DFT results

crystal & space group & system & functional & remark & mean atomic volume [Å³/atom] & expt. \\
\hline
HfS & P63/mmc & - & hybrid DFT (HSE06) & - & 17 & - \\
As3Ga5P2 & I-4m2 & - & DFT (PBEsol) & - & 22 & - \\
Cl3Cs2I3Te & Fmm2 & - & DFT (r2SCAN) & - & 41 & - \\
Hf2ZrTiO8 & Imm2 & - & hybrid DFT (HSE06) & - & 12 & - \\
AuInSc2 & P4/mmm & - & hybrid DFT (HSE06) & - & 21 & - \\
GeS4Sn & I-4 & +1.5% biaxial strain in the (100) plane & DFT (PBEsol) & - & 26 & - \\
AlN & P63/mmc & - & LAK & - & 8 & AlN (P63mc): volume 10.43 Å³/atom (diffraction) \\
CNTi2 & Pnnm & - & hybrid DFT (HSE06) & - & 10 & - \\
N6NbTi2Zr3 & P-3m1 & - & PET-OMat-S (machine-learned potential) & - & 11 & - \\
hexagonal GaP & - & - & PBEsol+D3(BJ) & - & 20 & GaP (F-43m): volume 20.24 Å³/atom (diffraction) \\
IrNaSe2 & R-3m & - & HISS+SOC & - & 20 & - \\
PdPtZr4 & P4/mmm & - & PET-OMat-S (machine-learned potential) & - & 20 & - \\
Sr2SSe & P4/mmm & -1.5% biaxial strain in the (110) plane & PET-OMat-S+D3(BJ) (machine-learned potential) & - & 28 & - \\
NiO & R-3m & - & DFT (PBEsol) & - & 9 & NiO (Fm-3m): volume 9.12 Å³/atom (diffraction) \\
F6HgSn & R-3 & - & PET-MAD-S 1.6 (machine-learned potential) & - & 15 & - \\
Al3IrNiZnZr3 & P-6 & - & hybrid DFT (HSE06) & - & 17 & - \\
MgZr2Ge & P4/mmm & - & hybrid DFT (HSE06) & - & 20 & - \\
TeSeO4 & C2221 & - & DFT (PBEsol) & - & 14 & TeSeO4 (P1): volume 15.14 Å³/atom (diffraction) \\
Sn4GeSe5 & I4 & - & DFT (r2SCAN) & - & 27 & - \\
CoO6Pt3 & Cmmm & at 8 GPa & r2SCAN+rVV10 & not the ground state & 11 & - \\
AlFeMnMo & P4mm & +2.4% biaxial strain in the (100) plane & DFT (r2SCAN) & - & 13 & - \\
AlSe & R3m & - & r2SCAN+D3(BJ) & - & 25 & - \\
B4Co4Mn3Ni & Amm2 & - & SevenNet-0 (machine-learned potential) & - & 9 & - \\
Mg5Ni & P4/mmm & - & DFT (r2SCAN) & - & 19 & - \\